[r²SCAN] CsLa2H2S2 in P-3m1: volumetric mass density = 4.50 g/cm³, E_compound − E_competing phases = 51 meV per atom, E_coh = 4.27 eV atom⁻¹, DOS at the Fermi level = 0.17 per eV per atom
[r2SCAN+rVV10] Na3ScBr6 in P2_1/c: volume per atom = 27 A^3/atom [expt.: Na3ScBr6 (P-31c): volume 29.78 Å³/atom (diffraction)]
[LDA (charged gate)] H|Ge4|H with 20×10¹² electrons per cm²: Stark-induced change in the band gap = -25 meV, V_G = 2.11 V, capacitance-equivalent thickness (CET) = 1.88 nm
[r²SCAN] SiC: 4H-SiC with 2 N and 1 H added, and 3 C removed, in charge state +1, structure b4c2d2: energy relative to the initial configuration = -0.62 eV
[r²SCAN] MgAl2Si2 in P-3m1: formation energy per atom = 0.0 eV atom⁻¹
[r2SCAN+rVV10] ThPtGaGe2 in I4mm: formation energy per atom = -0.7 eV atom⁻¹
[r²SCAN] HfSiAs in P4/nmm: E_compound − E_competing phases = 21 meV per atom, DOS at the Fermi level = 0.30 per eV per atom
[PBE hop and exchange barriers with kinetic Monte Carlo] Cu on Pd(100), at 300 K and 0.01 ML/s: fraction of atoms that exchange places with seed atoms = 0.0 %
[HSE] TlAl3P2S2 in Amm2: calculated smallest direct band-gap energy E_g,dir = 2.27 eV
[r²SCAN] CsY2CuS4 in Cmcm: formation energy per atom = -1.9 eV atom⁻¹
[r²SCAN] HfO2: the (−111) surface of monoclinic HfO2 with 1 N, 1 O and 2 H added, structure dd53fe: energy relative to the initial configuration = -0.32 eV
[r2SCAN+rVV10] Heusler Au2ZrIn in Fm-3m: net magnetization = 0.0 μB/atom